Simulation summary

1. MoRu3 [Pm-3m]: PBEsol electronic DOS in a window of about ±0.2 eV centered on the Fermi energy 0.893 states/eV per atom, average Fermi velocity 5.094 10⁵ m/s, modulus of rigidity (Hill average) 179.6 GPa, modulus of elasticity (Hill average) 455.6 GPa, C11 482.8 GPa, C12 251.3 GPa
2. CoRu [P21/m], in the CoFe lattice: optB88-vdW (remark: doubtful: a control may not isolate what it is meant to, or may not be quite as described) electronic DOS in a window of about ±0.2 eV centered on the Fermi energy 1.067 states/eV per atom
3. TiMoCo2 [Cmmm]: PET-OMat-S (machine-learned potential) (remark: without LO-TO splitting) ω_max(Γ) 283 cm⁻¹
4. ZrSnN2Cl2, two-dimensional crystal, in-plane strain: -2%, biaxial: PBEsol ionisation energy 6.9 eV
5. CdCl2, two-dimensional crystal: PBEsol average distance from each atom to its closest neighbor 2.631 angstrom, vertical distance between the top and bottom atoms 2.876 angstrom, unit cell dimension a 3.815 angstrom, ⟨dNN⟩ (Cl site, 3-fold coordination) 2.631 angstrom
6. calcite-type NiCO3, +1.5% [11-20]/[1-100] shear strain: PBEsol average distance from each atom to its closest neighbor 1.442 angstrom, minimum first-shell coordination distance d_min of Ni 2.034 angstrom, longest center-to-vertex distance in the Ni coordination polyhedron 2.058 angstrom
7. ordered BaZr0.5Ti0.5O3 [Fm-3m], pressure: 10 GPa: r2SCAN calculated bandgap energy 3.0 eV; vs expt.: BaZr0.5Ti0.5O3 (alloy, Pm-3m) at ambient pressure: band gap = 3.3 eV (diffuse reflectance)
8. half-Heusler NdPdBi: SevenNet-l3i5 (machine-learned potential) (remark: not the ground state) cell volume per atom 27 Å3/atom
9. KBr [Fm-3m], in the KI lattice: B3PW91 calculated Eg^dir 5.666 eV; vs expt.: unstrained KBr (Fm-3m): band gap = 7.4 eV
10. CuSnO3 [R-3]: PBEsol electronic DOS in a window of about ±0.2 eV centered on the Fermi energy 0.519 states/eV per atom, spin polarisation near the Fermi level -99.91 %, max. atomic spin moment ms 0.622 Bohr magnetons
11. ordered Ga0.5Al0.5N [R-3m]: PET-OMat-S (machine-learned potential) ΔEf -0.6 eV/atom
12. ordered PbZr0.5Ti0.5O3 [Pmm2], (001) plane strained biaxially by +1.5%: PBEsol ⟨σ∥⟩ (tension positive) 1.244 GPa
13. wurtzite GaSb [P63mc], (10-10) plane strained biaxially by -1%: PBEsol softest optical mode frequency at q = 0 (negative if unstable) 30.17 cm⁻¹
14. HgH2 [P42/mnm]: PET-MAD-S 1.6 (machine-learned potential) compression modulus 6 GPa
15. Al4Hf3C6 [R-3m], (0001) plane strained biaxially by +0.75%: r2SCAN (remark: doubtful: the k-mesh, or the interpolation on it, may be too coarse) electronic DOS in a window of about ±0.4 eV centered on the Fermi energy 0.130 states/eV per atom
16. FeCoB2 [Pmc21]: SCAN electronic DOS in a window of about ±0.2 eV centered on the Fermi energy 0.309 states/eV per atom, spin polarisation near the Fermi level -47.48 %, max. atomic spin moment ms 1.516 Bohr magnetons
17. HfGeSi4N8 [R3m], (10-10) plane strained biaxially by -3%: r2SCAN calculated Eg^dir 1.964 eV
18. ordered NaTa0.5Nb0.5O3 [R3], +1.5% biaxial strain parallel to (0001), zero out-of-plane strain: AM05 (remark: doubtful: the k-points may have missed a band edge, or a crossing of bands) CBM effective mass 2.92 m_e
19. TaWO4 [P-6m2], (0001) plane strained biaxially by -0.75%: PBEsol electronic DOS in a window of about ±0.2 eV centered on the Fermi energy 0.493 states/eV per atom
20. KNaSbNbO6 [F-43m], +1.5% biaxial strain in the (110) plane: GW (G0W0 from PBE) calculated bandgap energy 3.5 eV
21. In3PSb2 [I4/mmm]: r2SCAN cell volume per atom 26 Å3/atom
22. ordered Hf0.5Ti0.5Si [P21/m], (001) plane strained biaxially by +2.4%: PBEsol cell volume per atom 16 Å3/atom
23. nickeline (NiAs) [P63/mmc], (0001) plane strained biaxially by -2%: PBEsol electronic DOS in a window of about ±0.2 eV centered on the Fermi energy 0.505 states/eV per atom, energy difference ΔE with respect to the unstrained lattice 9.018 meV/atom, ⟨σ∥⟩ (tension positive) -5.204 GPa
24. Lu4PdGe8 [Pmm2], pressure: 10 GPa: PBEsol electronic DOS in a window of about ±0.4 eV centered on the Fermi energy 0.321 states/eV per atom
25. Hf2MoN3 [P-3m1]: PBEsol electronic DOS in a window of about ±0.2 eV centered on the Fermi energy 0.457 states/eV per atom
26. CdO [Fm-3m]: PBEsol unit cell dimension a 4.686 angstrom, volumetric mass density 8.287 g/cc, average distance from each atom to its closest neighbor 2.343 angstrom, minimum first-shell coordination distance d_min of Cd 2.343 angstrom, longest center-to-vertex distance in the Cd coordination polyhedron 2.343 angstrom; vs expt.: a = 4.7 Å, density = 8.15 g/cm³ (293 K, crystalline)
27. ZnTe [P63mc], pressure: 2 GPa: PBEsol unit cell dimension a 4.237 angstrom, lattice parameter c 20.80 angstrom, volumetric mass density 5.946 g/cc, average distance from each atom to its closest neighbor 2.594 angstrom, minimum first-shell coordination distance d_min of Zn 2.592 angstrom, longest center-to-vertex distance in the Zn coordination polyhedron 2.604 angstrom; vs expt.: ZnTe (F-43m) at ambient pressure: density = 5.51 g/cm³ (300 K)
28. cubic SrTiO3 [Pm-3m], +1.6% biaxial strain in the (001) plane: SevenNet-l3i5 (machine-learned potential) energy difference ΔE with respect to the unstrained lattice 6.300 meV/atom, ⟨σ∥⟩ (tension positive) 5.013 GPa
29. Y3Au3Sb4 [I-43d], (001) plane strained biaxially by +1.2%: PET-MAD-S 1.6 (machine-learned potential) energy difference ΔE with respect to the unstrained lattice 2.747 meV/atom, ⟨σ∥⟩ (tension positive) 1.521 GPa
30. ordered SnTe1.5Se0.5 [R-3m]: SevenNet-l3i5 (machine-learned potential) C44 5.95 GPa, νH 0.333, aggregate compressional wave velocity VP 2.290 km s⁻¹, polycrystalline shear wave velocity 1.145 km s⁻¹, Debye temperature (elastic) 118.3 K
31. Ba2ZrSnO6 [P4/mmm]: vdW-DF-cx CBM effective mass 0.39 m_e
32. ordered Ge0.25Si0.75 [R3m], (0001) plane strained biaxially by +3%: PBE energy difference ΔE with respect to the unstrained lattice 22.04 meV/atom, ⟨σ∥⟩ (tension positive) 5.254 GPa